Crystal & Symmetry & Case & observed & Theory & Remark & Result \\
\hline
BaZrS$_3$ & #194 & - & - & PET-OMat-S (machine-learned potential) & doubtful: the cell is unstable against strain in DFT & single-crystal elastic constant C11 74.13 GPa; single-crystal elastic constant C12 31.12 GPa; single-crystal elastic constant C13 13.32 GPa; single-crystal elastic constant C33 93.92 GPa; single-crystal elastic constant C44 -9.65 GPa \\
NaInS2 & R-3m & +2.4% biaxial strain in the (0001) plane, other dimensions held & - & PET-OMat-S+D3(BJ) (machine-learned potential) & - & strain energy 10.11 meV/atom; average of the two in-plane principal stresses (tension taken as positive) 3.120 GPa \\
Al$_5$PAs$_3$Sb & #8 & - & - & r2SCAN & doubtful & conduction-band effective mass 0.33 m_e \\
Ag$_3$In & #164 & -2.4% (0001) biaxial strain & unstrained Ag3In (Pm-3m): volume = 17.79 Å³/atom (diffraction) & PET-OMat-S (machine-learned potential) & - & volume 19 Å³/atom \\
PrVO$_2$S & #123 & - & - & PET-OMat-S (machine-learned potential) & - & B$_0$ 127 GPa \\
Pt$_2$Ru$_2$GeSi$_3$ & #6 & - & - & SevenNet-0 (machine-learned potential) & without LO-TO splitting & maximum zone-center phonon frequency (no LO-TO splitting) 331 cm^-1 \\
Ir & - & - & volume = 14.15 Å³/atom (diffraction) & r2SCAN & - & volume 14 Å³/atom \\
NaCuS & #129 & - & - & PBEsol & - & volume 16 Å³/atom \\